Simulation summary

We ran DFT (PBEsol) on As2BeRb4 (R-3m, no. 166) (lattice parameters set to Cs4BeAs2 values) (remark: without LO-TO splitting) and found that its maximum zone-center phonon frequency (no LO-TO splitting) is 734 cm⁻¹. We ran BEEF-vdW on Al5P3Bi2 (R3m) and found that its DOS within ~0.2 eV of E_F is 0.087 states/eV per atom. When Ni6Rh3Sc2Y (C2/m, no. 12) is calculated with r2SCAN meta-GGA, the density ρ is 8.395 g/cm3, the mean nearest-neighbor separation is 2.619 Å, the lattice constant a is 9.419 Å, the unit cell dimension b is 5.349 Å, the unit-cell parameter c is 6.596 Å and the conventional unit cell angle β is 91.36 °. When yttrium platinum antimonide (YPtSb) (F-43m, no. 216) is calculated with DFT (PBEsol), the polycrystalline longitudinal sound velocity is 4.331 km/s, the transverse wave speed c_T in a polycrystalline solid is 2.345 km/s and the Debye temperature (elastic) is 273.2 K. Experimentally, it has a longitudinal speed of sound of 4.409 km/s (polycrystal, 92.4% dense, ultrasonic pulse echo), a transverse speed of sound of 2.512 km/s (polycrystal, 92.4% dense, ultrasonic pulse echo) and a Debye temperature of 283 K (polycrystal, 92.4% dense, from elastic constants, from ultrasonic pulse-echo speeds of sound).